First-principles data

SOGGA11 run on Lu2NBi [P4/nmm] finished: volume per atom = 22.4 Å3/atom
hybrid DFT (HSE06) run on MgSrS2 [Pmmn] finished: theoretical min. direct gap = 3.364 eV
hybrid DFT (HSE06) run on rocksalt ZnS finished: isotropic Poisson ratio (VRH) = 0.267, longitudinal wave velocity of the polycrystalline aggregate = 5.790 km/s, S-wave velocity of the polycrystalline material = 3.264 km/s, elastic-constant Debye temperature TD = 425.8 K [experimental value: ZnS (cubic, F-43m): Poisson's ratio = 0.31 (polycrystal, 293 K), Debye temperature = 315 K (300 K); ZnS (sphalerite, F-43m): longitudinal speed of sound = 5.31 km/s, transverse speed of sound = 2.56 km/s]
r2SCAN+rVV10 run on PbO [P63mc] finished: volume per atom = 19.3 Å3/atom [experimental value: PbO (P4/nmm): volume = 19.68 Å³/atom (77 K, diffraction)]
SCAN run on YCr2Si2 [I4/mmm] finished: DOS within ~0.2 eV of EF = 0.397 states/eV per atom, maximum atom-resolved spin moment = 3.221 μ_B
SevenNet-0 (machine-learned potential) run on Co3PtGe4 [C2/m], on the lattice of Co3NiGe4 finished: Hill shear modulus = 40.79 GPa, VRH-averaged elastic modulus E = 114.1 GPa, isotropic Poisson ratio (VRH) = 0.398, longitudinal wave velocity of the polycrystalline aggregate = 4.855 km/s, S-wave velocity of the polycrystalline material = 1.997 km/s, elastic-constant Debye temperature TD = 283.0 K
r2SCAN-L run on high-temperature BaSiO3, under biaxial strain of +2.4% in the (001) plane finished: median energy of optical excitations = 11.04 eV, E(ε) − E(0) = 6.669 meV/atom, average in-plane normal stress (+ tensile, − compressive) = 3.053 GPa
HSE06+D3(BJ) run on La2SbBr2 [P-3m1] finished: theoretical energy gap = 0.00 eV
PET-OMat-S (machine-learned potential) run on Nb3TaAsP3 [Cm], P = 5 GPa finished: volume per atom = 16.1 Å3/atom
DFT (r2SCAN) run on CoFe3AlZr [R3m] (remark: not the ground state; doubtful: it includes the strain energy of another functional's geometry) finished: E_form = -0.13 eV per atom
hybrid DFT (HSE06) run on CuMoSe4 [P1], P1 order with 50% unlike pairs finished: theoretical energy gap = 0.00 eV
DFT (PBEsol) run on Ni5V [C2/m] finished: bulk modulus B0 = 240 GPa
HSE06@PBE run on rosiaite (PbSb2O6), -0.75% [1-100] uniaxial strain finished: theoretical energy gap = 3.09 eV [experimental value: unstrained PbSb2O6 (P-31m): band gap = 3.54 eV (powder, UV-vis diffuse reflectance)]
PBEsol+DMFT run on Ag2V3TiZr6 [I4mm] finished: largest long-lived d-shell local moment in the paramagnetic state = 1.873 μ_B, max. instantaneous d moment = 2.531 μ_B
DFT (r2SCAN) run on Pd4Co4Si3Ge [Pm] finished: E_form = -0.31 eV per atom
SevenNet-0 (machine-learned potential) run on Ga5InSb3As3 [Pmm2] finished: lowest zone-centre optic mode frequency (negative when imaginary) = 36.10 cm-1
WC run on AlZnIr2 [P4/mmm] finished: theoretical energy gap = 0.00 eV
HSE06+D3 run on beta-TeO2 [Pbca], P = 4 GPa finished: a-axis length = 5.139 Å, unit cell dimension b = 5.582 Å, unit cell dimension c = 11.83 Å, density = 6.248 g/cm^3, mean nearest-neighbour distance = 1.901 Å, shortest bond length from Te to its first coordination sphere = 1.896 Å [experimental value: TeO2 (Pbca): a = 5.464, b = 5.607, c = 12.035 Å (diffraction, on the paper's own axes); TeO2 (tellurite, Pbca) at ambient pressure: density = 5.9 g/cm³ (specific gravity of mineral)]
DFT (r2SCAN) run on RbLaNiO3 [C2/m] finished: magnetic moment = 0.00 μB per atom
PBEsol+DMFT run on paramontroseite VO2 [Pnma], under biaxial strain of -1.6% in the (010) plane finished: theoretical energy gap = 0.00 eV [experimental value: unstrained VO2 (P21/c): band gap = 0.6 eV (298 K)]
DFT (PBEsol) run on Ag4TeSe2 [P1] finished: E_form = 0.01 eV per atom
PET-OMat-S (machine-learned potential) run on Bi5InSr2 [I4/mmm], with the lattice vectors of Ca2InBi5 finished: elastic constant C44 = 21.33 GPa, isotropic Poisson ratio (VRH) = 0.364, longitudinal wave velocity of the polycrystalline aggregate = 2.763 km/s, S-wave velocity of the polycrystalline material = 1.279 km/s, elastic-constant Debye temperature TD = 137.0 K
HISS run on Sn2CuNi8Co [P3m1] (remark: doubtful: the cell isn't fully relaxed) finished: magnetic moment = 0.56 μB per atom
rVV10 run on C4H12Br6O4Ta2 [P-1], P = 1 GPa (remark: without LO-TO splitting) finished: maximum zone-center phonon frequency (no LO-TO splitting) = 3089 cm-1
hybrid DFT (HSE06) run on WLa4As2Te [P2/m] (remark: doubtful: the run may have ended in a false, metastable or unconverged electronic or spin state) finished: lowest zone-centre optic mode frequency (negative when imaginary) = -191.1 cm-1
GFN1-xTB (tight binding) run on TiMo2WSe8 [P3m1], ε = +3.6% along [11-20], all other strain components zero (remark: doubtful: it relaxed to a cell whose proportions differ from the given one's by over 8%) finished: DOS within ~0.4 eV of EF = 0.352 states/eV per atom, E(ε) − E(0) = 9.506 meV/atom, uniaxial normal stress (compression negative) = 4.128 GPa
EAM (force field) run on Pd5Ni5Fe2 [Pmm2], Pmm2-type order, 38% pairs of dissimilar atoms finished: volume per atom = 12.8 Å3/atom
DFT (PBEsol) run on Al4Cu2MoNb [C2] (remark: doubtful: it relaxed to a cell whose proportions differ from the given one's by over 8%) finished: E_form = -0.17 eV per atom
DFT (r2SCAN) run on CrV4 [R-3m], -2% [0001] uniaxial strain finished: DOS within ~0.2 eV of EF = 1.382 states/eV per atom, E(ε) − E(0) = 2.075 meV/atom, uniaxial normal stress (compression negative) = -2.440 GPa
r2SCAN0 run on ordered SnSe0.25S0.75 [Cm], Cm-type order, 50% pairs of dissimilar atoms finished: theoretical energy gap = 1.40 eV [experimental value: SnSe0.25S0.75 (alloy, orthorhombic, Pnma): smallest direct gap = 1.2 eV (film, UV-Vis transmission)]
DFT (r2SCAN) run on Hf4InC2As [P-6m2] finished: volume per atom = 16.7 Å3/atom
r2SCAN+D3(BJ) run on AsSe2 [C2/m], P = 8 GPa finished: volume per atom = 19.9 Å3/atom